First-principles data

Q: What does r2SCAN meta-GGA give for ZrCaSb in P4/nmm?
A: The intrinsic resistivity at 300 K is 27 μΩ cm.

Q: What does r2SCAN meta-GGA give for Er4Ni3Si in Pmm2?
A: The intrinsic resistivity at 300 K is 52 μΩ cm.

Q: What does GGA-PBEsol give for Th<sub>3</sub>Y in Pm-3m?
A: The intrinsic resistivity at 300 K is 33 μΩ cm.

Task: estimate the r2SCAN meta-GGA result for Pt<sub>4</sub>CaSi<sub>2</sub> in P4<sub>2</sub>/mnm.
Answer: intrinsic resistivity at 300 K 31 μΩ cm

Task: estimate the r2SCAN meta-GGA result for InZr<sub>3</sub>N in Cmcm.
Answer: intrinsic resistivity at 300 K 33 μΩ cm

In experiments on KCu4Se3 (P4/mmm), the resistivity is 180 μΩ cm (single crystal, 300 K, dc four-probe).
Q: What does GGA-PBEsol give for KCu4Se3 in P4/mmm?
A: The intrinsic resistivity at 300 K is 77 μΩ cm.

Task: estimate the r2SCAN meta-GGA result for Li2ThPt2 in R-3m.
Answer: intrinsic resistivity at 300 K 21 μΩ cm

Experimentally, Ca (Fm-3m) has a resistivity of 3.45 μΩ cm (given as electrical conductivity).
Q: What does GGA-PBEsol give for fcc calcium?
A: The intrinsic resistivity at 300 K is 11 μΩ cm.

Q: What does r2SCAN meta-GGA give for Pb<sub>2</sub>Au<sub>2</sub>Pd in C2/c?
A: The intrinsic resistivity at 300 K is 33 μΩ cm.

Q: What does r2SCAN meta-GGA give for GaPtHo in Pnma?
A: The intrinsic resistivity at 300 K is 33 μΩ cm.

Task: estimate the r2SCAN meta-GGA result for PdMgCa in Pnma.
Answer: intrinsic resistivity at 300 K 10 μΩ cm

Experiment gives Pt3Te4 (R-3m) a resistivity of 26 μΩ cm (trigonal layered mitrofanovite, single crystal, in the basal plane, 295 K, four-point probe).
Task: estimate the r2SCAN meta-GGA result for mitrofanovite Pt<sub>3</sub>Te<sub>4</sub>.
Answer: intrinsic resistivity at 300 K 19 μΩ cm

Q: What does GGA-PBEsol give for YAl2 in Fd-3m?
A: The intrinsic resistivity at 300 K is 35 μΩ cm.

Q: What does GGA-PBEsol give for Zr<sub>3</sub>YN<sub>4</sub> in Pm-3m?
A: The intrinsic resistivity at 300 K is 13 μΩ cm.